DFT results

compound & space group & system & measured & method & calculated energy band gap [eV] \\
\hline
fluorite-type SrCl₂ & Fm3̄m, No. 225 & +0.5% biaxial strain in the (110) plane & unstrained SrCl2 (Fm-3m): band gap 7.5 eV & PBE0@PBE & 7.43 \\
LiHF2 & I4/mcm & - & - & HSE06@PBE & 10.29 \\
hawleyite (CdS) & - & - & band gap 2.42 eV (sphalerite, 298 K) & DFT (PBE) & 1.04 \\
CuRhO2 & R-3m & - & optical gap 1.9 eV (roughly, at an unstated temperature, by diffuse reflectance, on a powder) & DFT (PBE) & 0.22 \\
NaTl-type ZnLi & - & - & - & DFT (PBE) & 0.00 \\
AlGaInN₃ & P3m1, No. 156 & -2.4% biaxial strain in the (0001) plane, other dimensions held & - & LAK & 1.45 \\
marcasite-type RuAs₂ & Pnnm, No. 58 & - & band gap 0.8 eV (powder, 300 K, optical reflectance) & DFT (PBE) & 0.46 \\
chalcopyrite AlCuSe₂ & - & - & band gap 2.67 eV (chalcopyrite, 298 K) & DFT-LDA & 1.01 \\
PtTe & P6̄m2, No. 187 & - & PtTe (orthorhombic): band gap 0 eV (a metal, no gap) & r2SCAN meta-GGA & 0.00 \\
AlBAs2 & P-4m2 & -1% biaxial strain in the (001) plane & - & GW (G₀W₀@PBE) & 1.04 \\
Cu₃P & P6₃/mmc, No. 194 & - & - & HSE06 hybrid DFT & 0.00 \\
vacancy-ordered double perovskite SnRb₂Cl₆ & - & at 0.5 GPa & SnRb2Cl6 (Fm-3m) at ambient pressure: optical gap 4.42 eV (powder, diffuse reflectance) & HSE06@PBE & 3.82 \\